Simulation summary

At the PET-OMat-S (machine-learned potential) level, InGaS3 [R3c] shows a volume of 20.8 Å³ per atom.
In the lab, Al2O3 (R-3c) shows a volume of 8.48 Å³/atom (diffraction). According to PBEsol, the aluminum oxide Al₂O₃ [R3m] has a volume of 9.1 Å³ per atom.